With DFT-PBEsol, we obtain for Al$_3$B$_4$P$_5$As$_2$ in Imm2 ((010)-plane biaxial strain: +0.75%) an energy relative to the unstrained cell of 1.326 meV/atom and a mean in-plane stress, positive in tension of 1.854 GPa.

With DFT-PBEsol, we obtain for VFe$_4$AlSi$_2$ in R3m (-1.6% [0001] uniaxial strain) a volume of 10.6 Å³ per atom.

With OFR2, we obtain for YPo in Fm$\bar{3}$m a density of states within about 0.2 eV of the Fermi level of 0.650 states/eV per atom and a mean Fermi velocity of 7.125 10⁵ m/s.

With DFT-PBEsol, we obtain for URhIn in P$\bar{6}$2m ((0001)-plane biaxial strain: +1%) a theoretical band gap of 0.00 eV.

Calculations on K$_2$PbZn$_2$S$_4$ in C2/m with SevenNet-l3i5 (machine-learned potential) yield a bulk modulus of 25 GPa.

Calculations on Mo$_2$VSe$_2$Te$_4$ in P3m1 with PBEsol+DMFT yield a largest lasting moment of a d shell in the paramagnet of 0.726 μB, a largest instantaneous moment of a d shell of 1.915 μB and a mass enhancement of the quasiparticles of 1.668.

As measured, Hf3Rh5 (Pbam) has a volume of 15.90 Å³/atom (diffraction). With DFT-PBEsol, we obtain for Hf$_3$Rh$_5$ in Pbam a volume of 15.8 Å³ per atom.

With DFT-PBEsol, we obtain for Pd$_3$Al in Fm$\bar{3}$m a volume of 14.4 Å³ per atom.

Calculations on ordered Mg$_{0.2}$Hg$_{0.8}$S in P3m1 (-1% [1$\bar{1}$00] uniaxial strain) with MACE-MPA-0 (machine-learned potential) yield a volume of 26.2 Å³ per atom.

Calculations on CaLaIrAu in Amm2 with vdW-DF-cx yield a volume of 23.7 Å³ per atom.

With DFT-r2SCAN, we obtain for KBrI$_6$ in R$\bar{3}$m (remark: doubtful: it relaxed to a cell whose proportions differ from the given one's by over 8%) a mean electron effective mass of 0.28 electron masses.

With DFT (LDA), we obtain for Sr$_2$SI$_2$ in R$\bar{3}$m a mean electron effective mass of 0.68 electron masses.

Calculations on K2TeI6 in I4/m (on the lattice of K2TeAt6) with DD-RSH-CAM yield a theoretical smallest direct gap of 3.173 eV.

With DFT-r2SCAN, we obtain for Sr2AuBiO6 in C2/m a theoretical smallest direct gap of 1.879 eV.

Calculations on Sc$_4$CGa$_2$ in I4/mmm with SevenNet-0 (machine-learned potential) yield an elastic constant C44 of 4.20 GPa and a Poisson's ratio (Hill average) of 0.381.

With DFT-HSE06, we obtain for Cd$_2$TaN$_3$ in C2/m (+0.8% [100] uniaxial strain) (remark: doubtful) a mean electron effective mass of 0.78 electron masses.